DFT results

At the GGA-PBE level, Li2TaAsO6 in P4/m shows a formation energy of -1.96 eV per atom.

According to PET-OMat-S (machine-learned potential), Mn6InSn in P-6m2, No. 187 (remark: not the ground state) has a formation energy of 0.15 eV per atom.

At the PET-OMAD-S (machine-learned potential) level, WHf2SnS8 in C2/m, No. 12 shows a formation energy of -0.99 eV per atom.

At the r²SCAN level, ordered Ta0.5Nb0.5WAl6 in Pmmm, No. 47 shows a formation energy of -0.29 eV per atom.

At the GGA-PBE level, ordered Sn0.5Ge0.5O2 in Cmmm, No. 65 shows a formation energy of -1.58 eV per atom.

At the PBE+U level, Eu3ScBi5 in Cmcm, No. 63 shows a formation energy of -0.66 eV per atom.

At the GGA-PBE level, ordered InSb0.5P0.5 in P-4m2, No. 115 shows a formation energy of -0.13 eV per atom.

At the vdW-DF-cx level, HgZn4Te5 in I-4 (remark: doubtful: it includes the strain energy of another functional's geometry) shows a formation energy of -0.32 eV per atom.

According to GGA-PBE, Lu2ErFe in Pnma, No. 62 has a formation energy of -0.06 eV per atom.

At the r²SCAN level, ordered Sn0.3125Ge0.6875 in Pm, No. 6 shows a formation energy of 0.08 eV per atom.

At the GGA-PBE level, ordered NaTa0.5Nb0.5O3 in R3, No. 146 shows a formation energy of -2.56 eV per atom.

At the GGA-PBE level, MgCo6Ga6 in P6/mmm, No. 191 (remark: doubtful: it includes the strain energy of another functional's geometry) shows a formation energy of -0.19 eV per atom.

At the optB88-vdW level, MoPd2Co3Si3 in Amm2, No. 38 (remark: doubtful: it includes the strain energy of another functional's geometry) shows a formation energy of -0.38 eV per atom.

At the GGA-PBEsol level, GeScGaSe4 in I-4m2, No. 119 shows a formation energy of -0.72 eV per atom.

At the LDA level, ordered Bi2S1.5Te1.5 in Immm, No. 71 shows a formation energy of -0.07 eV per atom.

At the PET-OMAD-S (machine-learned potential) level, D022 Pd3In (initial symmetry I4/mmm, configuration 2) shows a formation energy of -0.47 eV per atom.

According to GGA-PBEsol, Fe2PdPt3Ni2 in Cmmm, No. 65 has a formation energy of -0.16 eV per atom.

Experimentally, AgBr (Fm-3m) has a formation enthalpy of -100.4 kJ/mol, or -0.5203 eV/atom (bromargyrite, 298 K). At the GGA-PBEsol level, rock-salt AgBr in Fm-3m (started as rocksalt) shows a formation energy of -0.38 eV per atom.

According to MACE-MPA-0 (machine-learned potential), Zn7SSe6 in Imm2 has a formation energy of -0.73 eV per atom.

In the lab, SrPbO3 (Pnma) shows a formation enthalpy of -949.4 kJ/mol (powder, 298.15 K, isoperibol solution calorimetry in 6M HCl). According to vdW-DF-cx, SrPbO3 in Pm-3m (remark: doubtful: it includes the strain energy of another functional's geometry) has a formation energy of -1.73 eV per atom.

According to LDA, Ni2SiAs in Pmn2_1, No. 31 has a formation energy of -0.44 eV per atom.

At the PET-OMAD-S+D3(BJ) (machine-learned potential) level, In6PAs4Sb in Pm, No. 6 shows a formation energy of -0.09 eV per atom.

At the PET-OMAD-S+D3(BJ) (machine-learned potential) level, Cd2AsI in P3m1 shows a formation energy of -0.22 eV per atom.

At the LAK level, t-platinum dibismuthide shows a formation energy of -0.16 eV per atom.

At the LDA level, CoNi2B3 in Cmcm, No. 63 (remark: doubtful: it includes the strain energy of another functional's geometry) shows a formation energy of -0.35 eV per atom.

At the LDA level, SiGa in I-4m2, No. 119 shows a formation energy of 0.22 eV per atom.

At the MACE-MPA-0 (machine-learned potential) level, ZrTaB2 in P4/mmm shows a formation energy of -0.52 eV per atom.

At the PW91 level, Ni3In5Al in P3m1 (remark: doubtful: it includes the strain energy of another functional's geometry) shows a formation energy of -0.15 eV per atom.

At the GGA-PBE level, ScNbTe3 in R-3 shows a formation energy of -0.74 eV per atom.

At the LDA level, Pb2SrIrO6 in Fm-3m shows a formation energy of -1.65 eV per atom.

At the rev-vdW-DF2 level, Ga2B2N3P in Pmm2, No. 25 shows a formation energy of -0.07 eV per atom.

At the GGA-PBE level, InCu7O4 in C2/m, No. 12 (remark: doubtful: it includes the strain energy of another functional's geometry) shows a formation energy of -0.41 eV per atom.